## Co2GeAs in Pmn21
r²SCAN results
rigidity modulus: 104 GPa
Young's modulus of elasticity: 261 GPa

## Al9InMg5Te20 (121) surface in I-4
r2SCAN+rVV10 results
remark: may be polar
surface energy σ: 0.56 J m-2

## Ga24In8P31N in P1
r2SCANh results
calculated E_gap: 1.90 eV

## SnHgCu2Se2S2 (100) surface in C2
r²SCAN results
remark: on (100), next to Cu and S
ΔE‡_diss from H2(g) (r²SCAN): 1.53 eV
r2SCAN dissociative adsorption energy of H2 (adjacent fragments): 1.44 eV
r2SCAN transition-state energy for H2 dissociation: 1.53 eV

## SmTlS2 in R-3m
r2SCAN+rVV10 results
heat of formation: -1.71 eV atom⁻¹

## Zn3Cs4F10 in Cmce
r2SCAN+U, scaled to measurement results
r²SCAN+U emission energy Eem of Mn²⁺: 2.02 eV

## SnPtCa (10-10) surface in P-62m
r²SCAN results
surface energy σ: 0.97 J m-2

## Zr2CSb2 in P-3m1
r²SCAN results
average volume per atom: 22.1 Å³/atom

## Hf3GeSi5 in Cmcm
PBEsol results
heat of formation: -0.64 eV atom⁻¹

## Sc4C3 in I-43d
r²SCAN results
bulk modulus B0: 118 GPa
experiment: bulk modulus = 157 GPa

## SrZnO2 in P4/mmm
r²SCAN results
average volume per atom: 13.8 Å³/atom
experiment: SrZnO2 (Pnma): volume = 13.90 Å³/atom (diffraction)

## BiLuO4 in P4/nbm
HSE06 results
calculated smallest direct gap: 2.18 eV
calculated Eg (with SOC): 2.16 eV

## SrIr2BeB in I4mm
r²SCAN results
calculated E_gap: 0.00 eV

## TiAl20NiBaNa2O35 in P-1
r²SCAN results
heat of formation: -3.14 eV atom⁻¹

## CdIn2GeP4 in Pmn21, (110) surface
the study of adsorption in HSE06+D4 (starting from r2SCAN+rVV10's structures) results
energy change on hydrogen adsorption using the HSE06 hybrid functional with Grimme's D4 dispersion: 0.39 eV

## BiZrPo2 in I4/mcm, ISPIN = 1
r2SCAN+D4 results
heat of formation: -0.34 eV atom⁻¹